First-principles data

Q: What does MACE-MPA-0 (machine-learned potential) give for CSi₈Sn in R3m?
A: The mean atomic volume is 19.8 A^3/atom.

Task: estimate the GGA-PBEsol result for Mo₂PtRh in Cmmm.
Answer: mean atomic volume 14.6 A^3/atom

Task: estimate the MACE-MPA-0 (machine-learned potential) result for CoGe₂Pt₂Ti in P6̄m2.
Answer: mean atomic volume 14.4 A^3/atom

Task: estimate the HSE result for Ba₂BiO₆Sb in R3̄ ((0001)-plane biaxial strain: -0.5%).
Answer: mean atomic volume 15.5 A^3/atom
When unstrained Ba2BiO6Sb (R-3) is measured, the volume is 15.66 Å³/atom (diffraction).

Task: estimate the rSCAN result for AlNaSe₄Si in I4̄.
Answer: mean atomic volume 27.3 A^3/atom

Q: What does PET-OMat-S+D3(BJ) (machine-learned potential) give for GaInPSb in P222₁ ((001)-plane biaxial strain: +2%)?
A: The mean atomic volume is 27.6 A^3/atom.

Task: estimate the MACE-MPA-0 (machine-learned potential) result for Cl₆KMnNa in P312.
Answer: mean atomic volume 31.3 A^3/atom

Q: What does LDA give for TlAuSe in Cmcm?
A: The mean atomic volume is 26.6 A^3/atom.

Task: estimate the LDA result for CY in Cmcm.
Answer: mean atomic volume 15.3 A^3/atom

Q: What does LDA give for CoNbPt₂ in P4/mmm?
A: The mean atomic volume is 13.9 A^3/atom.

Task: estimate the GFN1-xTB (tight binding) result for face-centered cubic Ir ((110)-plane biaxial strain: -1.5%).
Answer: mean atomic volume 14.9 A^3/atom
In the lab, unstrained Ir (Fm-3m) shows a volume of 14.15 Å³/atom (diffraction).

Q: What does r²SCAN give for NaRbS₂Zn in C2/c?
A: The mean atomic volume is 25.4 A^3/atom.

Q: What does GGA-PBEsol give for Ca3SnF2 in Cmcm (at 0.5 GPa)?
A: The mean atomic volume is 22.1 A^3/atom.

Q: What does rev-vdW-DF2 give for F₂MnS₆ in C2/m (collinear AFM, moments changing sign from one (110) plane to the next)?
A: The mean atomic volume is 18.5 A^3/atom.

Q: What does GGA-PBEsol give for AuCsSe₂Zn in Cmme?
A: The mean atomic volume is 28.0 A^3/atom.

Task: estimate the r²SCAN result for O₅SeSn₂ in P4̄2₁c.
Answer: mean atomic volume 17.9 A^3/atom

Task: estimate the r²SCAN result for AgLa₂Pd₂ in Cmmm ((001)-plane biaxial strain: -1%).
Answer: mean atomic volume 24.3 A^3/atom

Task: estimate the MS-B86bl result for CuGaMg₂Se₄ in I4̄ (under 2 GPa pressure).
Answer: mean atomic volume 23.7 A^3/atom

Task: estimate the M06-SX result for LiHfRhSn in F-43m.
Answer: mean atomic volume 16.3 A^3/atom

Q: What does PET-OMat-S (machine-learned potential) give for W4MoN5 in P-6m2 (-1.5% biaxial strain in the (11-20) plane)?
A: The mean atomic volume is 10.2 A^3/atom.

Q: What does rVV10 give for C₄S₆ in P2₁/c ((010)-plane biaxial strain: -1%)?
A: The mean atomic volume is 19.0 A^3/atom.
As measured, unstrained C4S6 (P21/c) has a volume of 19.03 Å³/atom (293 K, diffraction).

Q: What does HSE give for AuCs₄H₃ in Pmmm?
A: The mean atomic volume is 38.5 A^3/atom.

Task: estimate the GGA-PBEsol result for Al₈As₃PSb₄ in C2 (uniaxial strain ∥ [010]: +1.5%).
Answer: mean atomic volume 25.7 A^3/atom

Q: What does GGA-PBEsol give for B₄Zr₅ in R3̄m?
A: The mean atomic volume is 15.6 A^3/atom.

Task: estimate the HSE result for AsAu₂Cs₄P in Amm2.
Answer: mean atomic volume 36.7 A^3/atom

Task: estimate the GGA-PBEsol result for As₅Ga₃In₂ in Imm2.
Answer: mean atomic volume 24.8 A^3/atom

Q: What does HSE give for FrRb₂TaTe₄ in I4̄2m?
A: The mean atomic volume is 47.0 A^3/atom.

Q: What does HISS give for CoIr₂NiY₂ in C2/m?
A: The mean atomic volume is 16.3 A^3/atom.

Task: estimate the PET-MAD-S 1.6 (machine-learned potential) result for AgCdCuPbSe₂Te₂ in P1.
Answer: mean atomic volume 29.9 A^3/atom

Q: What does LDA give for PbW₃ in Pm3̄n ((111)-plane biaxial strain: +0.5%)?
A: The mean atomic volume is 16.7 A^3/atom.

Q: What does GGA-PBEsol give for As₄Cd₂PbSi in I4̄2m?
A: The mean atomic volume is 26.6 A^3/atom.

Q: What does GGA-PBEsol give for ClCs₂I₃Mg in Immm?
A: The mean atomic volume is 40.1 A^3/atom.